Formula  Symmetry  Case  Method  Remark  Result  experiment
rhombohedral ordered Mg₀.₅Cd₀.₅SnO₃  R3, No. 146  -  PBE+D3(BJ)  doubtful: it includes the strain energy of another functional's geometry  enthalpy of formation -1.74 eV/atom  -
monoclinic LaY₃O₆  Pm, No. 6  -  DFT-PBE  -  enthalpy of formation -3.46 eV/atom  -
tetragonal YTiGe  P4/nmm, No. 129  (001)-plane biaxial strain: +1.2%  DFT-PBEsol  -  volume per atom 20.7 Å³/atom  unstrained YTiGe (P4/nmm): volume = 20.85 Å³/atom (diffraction)
rhombohedral Co₃Pd₂Ni₂  R3m, No. 160  (0001)-plane biaxial strain: +0.8%  DFT-PBE  -  calculated band gap 0.00 eV  -
WTe₂  -  ultrathin sheet, in-plane ε_xx = ε_yy = +0.75%  DFT (r2SCAN)  doubtful  work function 4.72 eV  -
WZ InP  -  (112̄0)-plane biaxial strain: -2%  PET-OMat-S+D3(BJ) (machine-learned potential)  -  E_strain 7.449 meV/atom; average in-plane normal stress (+ tensile, − compressive) -2.323 GPa  -
rhombohedral ordered Ga₁.₅In₀.₅O₃  R3, No. 146  -  GFN1-xTB (tight binding)  -  bulk modulus 122 GPa  -
orthorhombic ordered CdS₀.₆Se₀.₂Te₀.₂  Imm2, No. 44  at 4 GPa  vdW-DF  -  volume per atom 27.6 Å³/atom  -
TiSiO4  F-43m  -  DFT-PBEsol  -  enthalpy of formation -2.87 eV/atom  -
monoclinic TaW₃S₂Se₆  Pm, No. 6  +0.75% [001] uniaxial strain  GFN1-xTB (tight binding)  -  density of states within about 0.4 eV of the Fermi energy 0.275 states/eV per atom; E_strain 0.223 meV/atom; applied uniaxial stress (σ > 0 for tension) 0.512 GPa  -
orthorhombic Mo₃ReS₈  Pmm2, No. 25  +0.5% [010] uniaxial strain  PBE+D3(BJ)  -  a-axis length 3.134 Å; unit-cell parameter b 12.10 Å; lattice parameter c 5.450 Å; crystallographic density D_x 5.868 g/cm^3; average nearest-neighbor distance 2.393 Å; shortest Mo nearest-neighbour distance 2.398 Å  -
monoclinic ordered Cd₀.₆₂₅Zn₀.₃₇₅S₀.₅Se₀.₅  Cm, No. 8  -  PET-MAD-S 1.6 (machine-learned potential)  -  volume per atom 24.7 Å³/atom  -